DFT results

cubic BaPtSi (space group #198) by DFT-PBEsol → lattice parameter a 6.618 Å, crystal density 8.262 g/cc, mean distance to the closest neighbouring atom 2.620 Å, min. internuclear distance 2.374 Å; vs experiment: a = 6.624 Å (single crystal, 293 K, single-crystal X-ray diffraction)
orthorhombic PbLa2O4 (space group #63) by MACE-MPA-0 (machine-learned potential) → maximum zone-centre phonon frequency ω_max of the modelled cell 472.6 cm-1
alpha-TiPt, (001) slab, t_film = 19.3 Å by DFT-PBEsol → mean distance to the closest neighbouring atom 2.702 Å, film thickness (nucleus to nucleus) 17.19 Å, min. internuclear distance 2.662 Å
monoclinic W2HfMoS4Se4 (space group #6) by PBE+D3(BJ) → lattice parameter a 6.417 Å, unit-cell parameter b 3.292 Å, unit-cell parameter c 11.32 Å, crystal density 7.807 g/cc, mean distance to the closest neighbouring atom 2.465 Å, cell angle beta (conventional cell) 104.9 °
rhombohedral GeSi3C3Sn (space group #160), (11-20) slab, t_film = 6.7 Å by DFT (r2SCAN) (remark: doubtful: it includes the strain energy of another functional's geometry) → surface formation energy 1.1 J/m²
monoclinic HfSSe (space group #10), freestanding sheet, 1L nanosheet by r2SCAN+D3(BJ) → mean distance to the closest neighbouring atom 2.579 Å, thickness t measured between outermost atomic centres 3.194 Å, lattice parameter a 3.689 Å, unit-cell parameter b 6.379 Å
hexagonal TaWS4 (space group #187), La substitutional on Ta, 1/4 substitution by optB86b-vdW → density of states N(E) averaged over approximately EF ± 0.4 eV 0.292 states/eV per atom
hexagonal Mg2Sn3O8 (space group #186) by DFT (r2SCAN) → calculated largest eigenvalue gap in the neighborhood of the Fermi level 2.841 eV, calculated highest occupied to lowest unoccupied eigenvalue gap 2.841 eV
wurtzite cadmium telluride (space group #186), (10-10) slab, t_film = 8.1 Å by HSE06@PBE → calculated smallest direct gap 2.011 eV; vs experiment: CdTe (P63mc): band gap = 1.47 eV (film, UV-Vis absorption)
tetragonal MgTaNbO6 (space group #113) by HSE06@PBE → calculated smallest direct gap 4.362 eV
orthorhombic YVSi2 (space group #26), (010) slab, t_film = 10.7 Å by SevenNet-l3i5 (machine-learned potential) → surface formation energy 1.3 J/m²
delta3-molybdenum mononitride, neutral N monovacancy (site 2 of 2), 32-atom supercell by DFT (LDA) → density of states N(E) averaged over approximately EF ± 0.4 eV 0.417 states/eV per atom
zinc-blende cadmium(II) sulfide (space group #216), (110) slab, t_film = 8.3 Å by DFT-PBEsol → E_vac − E_VBM 6.0 eV; vs experiment: CdS (phase not stated): ionisation energy = 6.7 eV (single crystal, (110) face, 1x1 surface)
triclinic ZrHf2TiO8 (space group #2) by optB88-vdW → E_f -3.7 eV per atom
triclinic Mg2ZnO3 (space group #2), neutral Mg monovacancy (site 1 of 2), 24 atoms per supercell, pure elements as reference by DFT-PBE (remark: doubtful: it includes the strain energy of another functional's geometry) → E_form 7.5 eV
tetragonal neodymium cuprate (space group #139), (100) slab, t_film = 5.8 Å by DFT-PBEsol → surface formation energy 1.2 J/m²
trigonal Ge2PbC3 (space group #156), neutral C monovacancy (site 2 of 3), 24-atom supercell by DFT (r2SCAN) → mean outward relaxation of the nearest neighbours around the defect 0.180 Å, maximum host-atom displacement Δr_max 0.180 Å
orthorhombic VTaO4 (space group #31) by DFT (LDA) (remark: doubtful) → mean distance to the closest neighbouring atom 1.901 Å, unit-cell parameter b 9.245 Å, average distance d_avg from Ta to the 6 nearest atoms 1.985 Å
monoclinic CoPtNi2Si4 (space group #11), (100) slab, t_film = 7.7 Å by SevenNet-0 (machine-learned potential) → surface formation energy 1.0 J/m²
InGa5Te5Se, freestanding sheet by DFT-PBE → lattice parameter a 4.123 Å, unit-cell parameter b 12.12 Å, mean distance to the closest neighbouring atom 2.601 Å, thickness t measured between outermost atomic centres 5.457 Å, average distance d_avg from In to the 4 nearest atoms 2.741 Å
Si3GeC2 (space group Pm) by GFN1-xTB (tight binding) → density of states N(E) averaged over approximately EF ± 0.4 eV 0.065 states/eV per atom, VRH shear modulus G 74.26 GPa, Hill-averaged Young's modulus 187.8 GPa, maximum zone-centre phonon frequency ω_max of the modelled cell 586.4 cm-1, E_mix (ref. SiGe and SiC, both Pm) 68.21 meV per atom
GeAsSe, freestanding sheet by hybrid DFT (HSE06) → calculated largest eigenvalue gap in the neighborhood of the Fermi level 2.819 eV, calculated highest occupied to lowest unoccupied eigenvalue gap 2.819 eV
Ta2NbVSe16 (space group I422) by DFT-PBEsol → density of states N(E) averaged over approximately EF ± 0.4 eV 0.264 states/eV per atom, spin polarization ratio near the Fermi energy 12.95 %, maximum atom-resolved spin moment 0.518 Bohr magnetons, E_mix (ref. TaNbSe8 and TaVSe8, both P422) -0.247 meV per atom
DyFe2Ge2 (space group I4/mmm) by DFT-PBE → V/N 16 Å3/atom; vs experiment: volume = 16.36 Å³/atom (diffraction)
rhombohedral ordered MgTe0.25Se0.75 (space group #160), ε_biaxial = -3%, strain plane (0001) in the ordered-cell basis by hybrid DFT (HSE06) → calculated largest eigenvalue gap in the neighborhood of the Fermi level 2.189 eV, calculated highest occupied to lowest unoccupied eigenvalue gap 2.189 eV
rhombohedral ordered Ge0.5Sn0.5C (space group #160), (11-20) slab, t_film = 3.4 Å by PET-MAD-S 1.6 (machine-learned potential) → surface formation energy 0.8 J/m²
hexagonal Ag4BC3 (space group #187) by DFT-PBEsol → density of states N(E) averaged over approximately EF ± 0.4 eV 0.248 states/eV per atom
hexagonal MoAl5 (space group #182), (10-10) slab, t_film = 12.8 Å by EAM (force field) → surface formation energy 1.3 J/m²
rhombohedral Ni2Cu3 (space group #166) by DFT-PBEsol (remark: doubtful) → maximum atom-resolved spin moment 0.174 Bohr magnetons
trigonal Si3Ge2Sn (space group #156), neutral H in an interstitial position, 24-atom supercell by DFT-PBEsol (remark: doubtful) → M_tot per cell 0.209 Bohr magnetons, maximum atom-resolved spin moment 0.018 Bohr magnetons
rhombohedral ordered GaP0.5Sb0.5 (space group #160), S substitutional on P (site 1 of 2), 25% S-doped by DFT-PBE → lattice parameter a 4.208 Å, unit-cell parameter c 40.32 Å, average of the 4 shortest interatomic distances from the doping site 2.475 Å, volumetric strain based on volume per atom 1.852 %
cubic Ag2O (space group Pn-3m) by PET-MAD-S 1.6 (machine-learned potential) → V/N 18 Å3/atom; vs experiment: volume = 17.50 Å³/atom (diffraction)